Calculated properties

compound & space group & system & experiment & method & remark & volume [Å³/atom] \\
\hline
tetragonal TiCdMg$_{2}$ intermetallic & P4/mmm, #123 & - & - & r²SCAN & - & 19.6 \\
triclinic C$_{12}$H$_{4}$P$_{2}$Se$_{2}$ & P$\bar{1}$, #2 & at p = 4 GPa & - & HSE06+D3 & - & 12.0 \\
tetragonal FeCoAl$_{2}$ intermetallic & P4/mmm, #123 & - & - & GGA-PBEsol & - & 11.4 \\
trigonal CrV$_{2}$MoN$_{4}$ (chromium vanadium molybdenum nitride) & P$\bar{3}$m1, #164 & under biaxial strain of +2% in the (0001) plane & - & GGA-PBEsol & - & 8.9 \\
rhombohedral KNaSr$_{2}$Cl$_{6}$ (potassium sodium strontium chloride) & R3, #146 & +2.25% [11$\bar{2}$0] uniaxial strain & - & HSE06 & - & 31.8 \\
cubic CaAs (calcium arsenide) & Fm$\bar{3}$m, #225 & - & CaAs (P-62m): volume = 26.39 Å³/atom (diffraction) & r²SCAN & - & 27.0 \\
alpha-silver gallate & R$\bar{3}$m, #166 & +0.8% [0001] uniaxial strain & unstrained AgGaO2 (Pna21): volume = 13.59 Å³/atom (293 K, diffraction) & HSE06 & - & 12.1 \\
trigonal Mg$_{2}$Sc$_{2}$S$_{3}$Te$_{2}$ & P$\bar{3}$m1, #164 & - & - & HSE06+D3 & - & 26.1 \\
monoclinic Li$_{2}$Sc$_{2}$SiS$_{6}$ & Cc, #9 & - & - & GGA-PBEsol & - & 21.0 \\
Sb2Te3 & R-3c & - & Sb2Te3 (R-3m): volume = 31.97 Å³/atom (302 K, diffraction) & MACE-MPA-0 (machine-learned potential) & - & 35.8 \\
tetragonal K$_{2}$CaTa$_{2}$O$_{7}$ (potassium calcium tantalum oxide) & I4/mmm, #139 & - & - & r²SCAN & - & 14.1 \\
LaCoGa5 & P4/mmm & - & - & GGA-PBEsol & - & 18.0 \\
corundum-type diindium trisulfide & - & +1% [11$\bar{2}$0] uniaxial strain & unstrained In2S3 (R-3c): volume = 21.83 Å³/atom (diffraction) & PET-OMAD-S (machine-learned potential) & - & 22.0 \\
monoclinic MgCd$_{2}$Hg$_{2}$Se$_{5}$ (magnesium cadmium mercury selenide) & C2/m, #12 & - & - & PET-OMAD-S (machine-learned potential) & - & 22.2 \\
tetragonal Ta$_{3}$NbMo$_{2}$ intermetallic & I4/mmm, #139 & under biaxial strain of +1% in the (001) plane & - & r²SCAN & - & 17.3 \\
triclinic C$_{2}$H$_{8}$ClN$_{5}$O & P$\bar{1}$, #2 & at p = 6 GPa & C2H8ClN5O (P-1) at ambient pressure: volume = 9.67 Å³/atom (120 K, diffraction) & r2SCAN+rVV10 & - & 7.6 \\
tetragonal AgPtAu$_{6}$ intermetallic & I4/mmm, #139 & - & - & GGA-PBEsol & - & 16.6 \\
tetragonal Ti$_{2}$CrIr$_{2}$CuGa$_{2}$ & P$\bar{4}$m2, #115 & P$\bar{4}$m2 ordered phase, 67% dissimilar pairs & - & GGA-PBEsol & - & 13.6 \\
C12H36Br2P4Tc & I-42m & at 2 GPa & - & rVV10 & - & 8.6 \\
hexagonal TiCoSi (titanium cobalt silicide) & P$\bar{6}$2m, #189 & under biaxial strain of -4.5% in the (10$\bar{1}$0) plane & - & GGA-PBEsol & - & 12.0 \\
triclinic C$_{14}$H$_{14}$N$_{4}$O$_{4}$ & P$\bar{1}$, #2 & at p = 1 GPa & C14H14N4O4 (P-1) at ambient pressure: volume = 9.93 Å³/atom (298 K, diffraction) & r2SCAN+rVV10 & - & 8.5 \\
tetragonal distrontium stannate & P4$_{2}$/ncm, #138 & - & - & rigid-ion Morse (force field) & doubtful & 15.0 \\
hexagonal Cu$_{2}$Ga$_{2}$S$_{5}$ (copper gallium sulfide) & P6$_{3}$/mmc, #194 & - & - & r2SCAN+rVV10 & - & 18.5 \\
trigonal Zr$_{2}$TiVS$_{8}$ (zirconium titanium vanadium sulfide) & P$\bar{3}$m1, #164 & - & - & BEEF-vdW & - & 22.5 \\